crystal, symmetry, experiment, theory, remark, formation energy per atom [eV per atom]
Cd₂PdCuP₂, "P-6m2, No. 187", -, AM05, -, -0.03
Rb₂HgZnF₆, "Fm-3m, No. 225", -, DFT (r2SCAN), -, -2.51
SnGe₂As₃, "Cm, No. 8", -, PBEsol+D3(BJ), doubtful: it includes the strain energy of another functional's geometry, 0.01
In₂Ga₂BNP₄, "Cm, No. 8", -, BLYP, doubtful: it includes the strain energy of another functional's geometry, -0.08
LaPd₂Pt₂Ag, "Imm2, No. 44", -, DFT (r2SCAN), -, -0.69
AgGeNO, "Pmc2₁, No. 26", -, DFT-PBEsol, doubtful: two programs disagree under PBEsol, -0.47
Sr₄GeSe₅, "I4, No. 79", -, DFT-PBEsol, -, -1.68
FePb₂, "Fmmm, No. 69", -, DFT-PBEsol, -, 0.30
Ba₂SrLaO₄, "C2/m, No. 12", -, DFT (r2SCAN), -, -2.90
In₄NP₂As, "R3m, No. 160", -, DFT-PBEsol, -, -0.01
rhombohedral barium bismuth oxide, -, -, SevenNet-l3i5 (machine-learned potential), -, -1.82
Na₃ScO₃, "Pm-3m, No. 221", -, DFT (r2SCAN), -, -2.30
NaLiSeO4, F-43m, -, DFT (r2SCAN), -, -1.37
Cd₃Hg₂Zn₃S₈, "P3m1, No. 156", -, DFT (r2SCAN), -, -0.71
Ga₈P₃As₄Sb, "Pm, No. 6", -, hybrid DFT (HSE06), -, -0.43
AlB₄P₄Sb, "I-4, No. 82", -, DFT (LDA), -, -0.21
KCd₂InSe₄, "I-42m, No. 121", -, DFT-PBEsol, doubtful: it relaxed to a cell whose proportions differ from the given one's by over 8%, -0.64
RuRh₃Ga₄, "P4/mmm, No. 123", -, PET-OMAD-S (machine-learned potential), -, -0.64
MoNbO4, P-421m, -, vdW-DF2, -, -2.61
CaBi2S4, R-3m, -, RPA@r²SCAN, -, -1.04
RbBrF₂, "R-3m, No. 166", -, hybrid DFT (HSE06), -, -1.82
MoCu2Au2, P-3m1, -, SevenNet-l3i5 (machine-learned potential), -, 0.20
LaAgSb, I41md, -, DFT (LDA), doubtful: it includes the strain energy of another functional's geometry, -0.72
silver antimony diselenide (AgSbSe₂), "Pnma, No. 62", "AgSbSe2 (Fm-3m): formation enthalpy -91 kJ/mol, or -0.236 eV/atom (298 K, EMF)", BLYP, doubtful: it includes the strain energy of another functional's geometry, -0.12
Zn4SSeTe2, I-42m, -, hybrid DFT (HSE06), -, -0.73
Ga3BP4, R3m, -, DFT (r2SCAN), -, -0.33
ZnAg3, Pm-3m, -, hybrid DFT (HSE06), -, -0.03
Ga3Al2P2N3, R3m, -, DFT (r2SCAN), -, -0.52
LiAgTe, "Cmme, No. 67", -, rSCAN, -, -0.56
Ni₂In₃, "P-3m1, No. 164", formation enthalpy -104 kJ/mol (at 298 K), hybrid DFT (HSE06), -, -0.26
Ti5Ru, Cmmm, -, DFT (LDA), doubtful: it includes the strain energy of another functional's geometry, -0.23
CsPbBr3, Cmcm, -, hybrid DFT (HSE06), -, -1.46